First-principles data

ScCdAgI6 (space group P312, no. 149) | r2SCAN | electronic permittivity by r2SCAN: 6.16
In2BaH2 (space group P-3m1, no. 164) | r2SCAN | volume: 21 Å³ per atom
MnCaAsH (space group P4/nmm, no. 129) | r2SCAN | density: 4.21 g/cm³ | energy above competing phases: -38 meV/atom | cohesive energy: 3.49 eV/atom
CdThAsN (space group P4/nmm, no. 129) | HSE06 | volume: 20 Å³ per atom
ilmenite-type zinc tin trioxide | at 0 K, the Pockels tensor | largest clamped Pockels coefficient r: 0.00 pm/V | largest clamped n³r over the permittivity along the field: 0.00 pm/V | clamped n³r in the best direction: 0.0 pm/V
MgCu2-type Pt2Ba, wavelength: 633, thickness: 10 | PBEsol | least plasma energy over polarisations: 3.73 eV | ratio of the second-greatest to the greatest of the three principal plasma energies: 1 | reflectance at 633 nm: 59 % | plasmonic quality −ε1/ε2 at 633 nm: 0.00 | lightness L*: 83 | redness a*: -9
LiCu2Si2 (space group I4/mmm), wavelength: 800, thickness: 10 | PBEsol | least plasma energy over polarisations: 5.79 eV | ratio of the second-greatest to the greatest of the three principal plasma energies: 1 | reflectance at 800 nm: 72 % | plasmonic quality −ε1/ε2 at 800 nm: 0.99 | lightness L*: 80 | redness a*: 4
BiCuO2 (space group P21/m) | r2SCAN, of the electrons alone, at long wavelengths | refractive index: 2.537 | birefringence: 0.301
praseodymium gallium garnet (Ga5Pr3O12), U: 5, valence: 3 | r2SCAN+U, with Pr³⁺ and U = 5 eV | position of the highest filled 4f level by r2SCAN+U: -0.6 eV | position of the lowest empty 4f level by r2SCAN+U: 5.3 eV
GeSb2O5 (space group C2/c, no. 15) | PBEsol | computed band gap: 2.8 eV
ordered Mg0.5Zn0.5Ir (space group Fm-3m, no. 225) | a learned potential, Reuss's bound at 300 K, on a structure that the potential relaxed and DFT didn't | Reuss bulk modulus at 300 K by a learned potential: 177.5 GPa
MoReRh2 (space group P4/mmm) | r2SCAN | density: 14.19 g/cm³ | energy above competing phases: 77 meV/atom | cohesive energy: 6.15 eV/atom | states at Fermi level: 0.78 per eV per atom
ThLi2N2 (space group P-3, no. 147) | r2SCAN+rVV10, averaged at 300 K | mean hole mass: 1.04 mₑ
dimagnesium nickel tetrahydride (space group P-42_1c, no. 114) | r2SCAN | magnetic moment: 0.0 μB per atom
Ta3Ca2Sr2KS12 (space group I-42d, no. 122) | r2SCAN with independent particles and HSE06's gap, where absorption reaches 1 per μm (remark: by direct transitions alone, 0.05 eV above the indirect gap) | photon energy at which absorption reaches 1 per μm: 3.40 eV
Ge2I3Br (space group R-3m), start: r²SCAN | derived from G₀W₀@r2SCAN | computed mismatch between the G0W0 gap and 2.3 eV: 0.45 eV
thortveitite-type Mg2As2O7 (space group C2/m) | r2SCAN+rVV10 | volume: 12 Å³ per atom; vs lab value: volume = 11.77 Å³/atom (diffraction)
Ca2CN2F2 (space group C2/m, no. 12) | HSE06 (remark: without LO-TO splitting) | highest zone-center phonon: 2090 cm⁻¹
Zn2BeI6 (space group C222) | r2SCAN+rVV10 | magnetic moment: 0.0 μB per atom
ZnNaAs (space group Pnma, no. 62) | r2SCAN+rVV10 | hole mass in the heaviest direction: 0.91 mₑ | holes' distance to the next band at their edge: 0.03 eV | electrons' least distance to the next band, among the states near their edge: 0.15 eV | holes' least distance to the next band, among the states near their edge: 0.00 eV | mean mass of the heavier carrier: 0.71 mₑ
sodium sulfhydrate (space group R3m, no. 160) | r2SCAN | formation energy: -0.8 eV per atom; vs lab value: NaHS (R-3m): formation enthalpy = -237.23 kJ/mol, or -0.81957 eV/atom (298 K)
PaNiIn (space group F-43m), temperature: 300 | Boltzmann equation in PET-OMat (on a structure that the potential relaxed and DFT didn't) | free path beyond which half of the heat is carried at 300 K by the Boltzmann equation in a learned potential: 26.9 nm
Mn3Sb2 (space group P42/nmc) | r2SCAN | computed band gap: 0.7 eV
Mo3InTe3 (space group P6_3/m, no. 176) | r2SCAN+rVV10 | formation energy: -0.3 eV per atom
LuRuH (space group P4/mmm) | PBEsol | logarithmic mean energy of the phonons that couple: 20.3 meV | product of λ and the phonons' mean square energy: 586 meV²
Bi2Te (space group P-3m1) | LDA | density: 9.14 g/cm³ | states at Fermi level: 0.05 per eV per atom
TaHfH4 (space group P4/mmm, no. 123) | PBEsol | phonon-limited resistivity at 300 K: 24 μΩ cm
3R-copper(I) gallium oxide | HSE06 | formation energy: -1.4 eV per atom
CaIr2B2 (space group Fddd) | r2SCAN+rVV10 | magnetic moment: 0.0 μB per atom
MoIrGe (space group Pnma) | r2SCAN | formation energy: -0.2 eV per atom
PbPdCa (space group P-62m, no. 189) | r2SCAN | computed band gap: 0.0 eV
silver bismuth sulphide (space group R-3m, no. 166) | r2SCAN+D4 | density: 7.22 g/cm³ | energy above competing phases: 0 meV/atom; vs lab value: AgBiS2 (matildite, P-3m1): density = 6.9 g/cm³ (specific gravity of mineral)